DFT results

compound & space group & system & method & remark & formation energy from the elements [eV per atom] & experimental value \\
\hline
AsBa₄Pd & P2/m, #10 & - & r2SCAN+rVV10 & - & -0.70 & - \\
AsNi₂S₂ & P6₃/mmc, #194 & - & r2SCAN+rVV10 & - & -0.34 & - \\
NbP & P-6m2, #187 & - & DFT-r2SCAN & - & -1.10 & - \\
Ba₄Nb₁.₅Ta₀.₅O₉ & P6₃/m, #176 & random solid solution & DFT-r2SCAN & - & -3.17 & - \\
AsCa₂ & Cmcm, #63 & - & r2SCAN+rVV10 & - & -1.09 & - \\
InAs₀.₈₈₉Sb₀.₁₁₁ & F-43m, #216 & random solid solution & r2SCAN+rVV10 & - & -0.34 & - \\
C₂WY & Pnma, #62 & - & DFT-r2SCAN & - & -0.38 & - \\
delafossite YCuO2 & R-3m & - & DFT-r2SCAN & - & -2.59 & - \\
In₀.₂₅Gd₁.₇₅O₃ & Ia-3, #206 & random solid solution & DFT-r2SCAN & - & -3.47 & - \\
Pt₂SbTe₂ & P6₃/mmc, #194 & - & r2SCAN+rVV10 & - & -0.41 & - \\
In₀.₈₆₇Bi₀.₁₃₃N & P6₃mc, #186 & random solid solution & DFT-r2SCAN & The cell didn't keep the structure that is given, since its atoms moved up to 1.4 Å from their sites, so its values are those of a distorted form & 0.06 & - \\
inverse spinel O₄SnZn₂ & P4₁22, #91 & - & DFT-r2SCAN & - & -1.73 & - \\
Y₂Mo₀.₂₅Ti₁.₇₅O₇ & Fd-3m, #227 & random solid solution & r2SCAN+U & - & -3.58 & - \\
Mo₄O₁₅Y₂ & P2₁/c, #14 & - & DFT-r2SCAN & - & -2.61 & - \\
IrAs₁.₅P₁.₅ & Im-3, #204 & random solid solution & DFT-r2SCAN & - & -0.59 & - \\
wurtzite GaP & P63mc & - & DFT-r2SCAN & - & -0.52 & GaP (F-43m): formation enthalpy = -101 kJ/mol, or -0.523 eV/atom \\
Sr0.75Ba0.25WO4 & I41/a & random alloy & DFT-r2SCAN & - & -2.88 & - \\
CuIn₀.₇₃₃Sc₀.₂₆₇O₂ & R-3m, #166 & random solid solution & DFT-r2SCAN & - & -1.65 & - \\
BaCu2SiSe4 & P3221 & - & DFT-r2SCAN & - & -0.92 & - \\
Pt₃In₀.₇₅Zr₀.₂₅ & Pm-3m, #221 & random solid solution & DFT-r2SCAN & - & -0.62 & - \\
F₃Ir & R-3c, #167 & - & DFT-r2SCAN & - & -1.53 & formation enthalpy = -1013 kJ/mol for Ir2F6, or -1.312 eV/atom (0 K) \\
Ti₀.₂₅Zn₀.₇₅NiSb & F-43m, #216 & random solid solution & DFT-r2SCAN & - & -0.35 & - \\
Zr₅ZnSn₁.₅Sb₁.₅ & P6₃/mcm, #193 & random solid solution & DFT-r2SCAN & - & -0.74 & - \\
LaTi₀.₅Rh₀.₅O₃ & Pnma, #62 & random solid solution & r2SCAN+U & - & -3.06 & - \\
Si₀.₆₃₃Ir₀.₃₆₇C & F-43m, #216 & random solid solution & DFT-r2SCAN & - & 0.23 & - \\
W₀.₉₅V₀.₀₅S₂ & R3m, #160 & random solid solution & r2SCAN+rVV10 & - & -0.92 & - \\
CdGe₀.₂₅Si₀.₇₅P₂ & I-42d, #122 & random solid solution & DFT-r2SCAN & - & -0.26 & - \\
Sr3Si0.25Ge0.75O & Pnma & random alloy & r2SCAN+rVV10 & - & -1.61 & - \\
HgPSbSn₃ & P2₁/m, #11 & - & r2SCAN+rVV10 & - & 0.06 & - \\
Au₀.₇₄₆Al₀.₂₅₄ & Fm-3m, #225 & random solid solution & DFT-r2SCAN & The cell didn't keep the structure that is given, since its atoms lie 0.47 Å (rms) from their sites, so its values are those of a distorted form & -0.20 & - \\
Co₀.₂₅Zn₀.₇₅TiO₃ & R-3, #148 & random solid solution & r2SCAN+U & - & -2.62 & - \\
Cu2MgSiSe2.5S1.5 & Pmn21 & random alloy & DFT-r2SCAN & - & -0.71 & - \\